[GGA-PBE] rock-salt rubidium chloride in Fm-3m: shear modulus (Hill average) = 7.66 GPa, Young's modulus (Hill average) = 19.49 GPa, elastic constant C11 = 31.74 GPa, elastic constant C12 = 5.44 GPa, elastic constant C44 = 5.25 GPa; vs experiment: shear modulus 7.63 GPa, Young's modulus 19 GPa (polycrystal, 298 K), C11 36.1 GPa (cubic, 298 K), C12 6.1 GPa (rock salt, single crystal), C44 4.75 GPa (B1, single crystal, 298 K, adiabatic)
[PET-OMAD-S (machine-learned potential)] SnGeS2 in P4/mmm: lowest optical phonon at the zone centre (negative if imaginary) = -139.6 cm⁻¹
[MACE-MPA-0 (machine-learned potential)] lead(II) oxide (PbO), sheet, isotropic in-plane strain of -0.5% (remark: without LO-TO splitting): highest zone-center phonon frequency = 419 cm-1
[PET-OMAD-S (machine-learned potential)] monoclinic Ga1 In1 Sb2 in Cm, under biaxial strain of -1.2% in the (100) plane: volume = 30.9 Å³/atom